DFT results

| Crystal | Space group | Case | Method | Remark | Result | experimental value |
|---|---|---|---|---|---|---|
| Cs<sub>2</sub>V<sub>5</sub>O<sub>13</sub> | I4mm | - | r²SCAN | - | mass per unit volume 3.39 g/cm^3; decomposition energy (negative if stable) -6 meV atom⁻¹; atomization energy per atom 5.66 eV/atom | density = 3.39 g/cm³ (tetragonal) |
| chalcopyrite ZnGeP<sub>2</sub> | - | - | r²SCAN | - | volume per atom 20 Å^3/atom | volume = 20.05 Å³/atom (diffraction) |
| NaTa<sub>3</sub>N<sub>5</sub> | Cmcm | (023) face | r²SCAN | - | E<sub>vac</sub> − E<sub>F</sub> 3.4 eV | - |
| HfCuGa | P6<sub>3</sub>mc | (20-23) face | r²SCAN | - | surface energy 2.1 J/m^2 | - |
| WMnMg₂O₆ | #146 | - | r2SCAN+U | - | modulus of rigidity 69 GPa; elastic modulus 178 GPa | - |
| AgCd<sub>2</sub>InS<sub>4</sub> | Cm | - | r2SCAN+rVV10 | - | modulus of rigidity 14 GPa; elastic modulus 40 GPa | - |
| Y<sub>2</sub>SiSe | Cmcm | - | r2SCAN+rVV10 | the crystal is unstable | energy released on O<sub>2</sub> uptake 12.19 eV per molecule | - |
| CuPdS<sub>2</sub> | P4<sub>2</sub>/mmc | (104) face | r²SCAN | - | E<sub>vac</sub> − E<sub>F</sub> 5.4 eV | - |
| NaBaPS4 | P21/m | (011) surface | r2SCAN+rVV10 | - | ionization energy 5.3 eV | - |
| AlGeTe | R-3m | - | r2SCAN+rVV10 | - | mass per unit volume 4.47 g/cm^3; decomposition energy (negative if stable) -36 meV atom⁻¹; atomization energy per atom 3.77 eV/atom | - |
| diaspore (AlO(OH)) | Pnma | - | diffusion Monte Carlo on cohesion (with LDA's fixed nodes, against r2SCAN) | - | DMC correction to the cohesive energy 0.03 eV/atom | - |
| Na<sub>2</sub>SrSiS<sub>4</sub> | I-42m | - | HSE | - | calculated bandgap 4.1 eV | Na2SrSiS4 (R3c): band gap = 3.87 eV (powder, 295 K, diffuse reflectance) |
| hcp Fe | - | - | r²SCAN | - | tensile strain at maximum stress 24 %; c-axis ideal tensile strength σ<sub>ideal</sub> 34.7 GPa | - |
| Ba<sub>2</sub>ZnF<sub>6</sub> | I4/mmm | - | r²SCAN | - | bulk elastic modulus 67 GPa | - |
| CaNiGe<sub>2</sub> | Cmcm | - | r²SCAN | - | net magnetization 0.0 μB/atom | - |
| (NO)(BrF<sub>4</sub>) | I4cm | - | the RPA on formation and cohesion (on r2SCAN's orbitals) | - | atomisation energy per atom within the random phase approximation (RPA) 2.27 eV/atom; energy of formation from the elements within the RPA -0.66 eV/atom | - |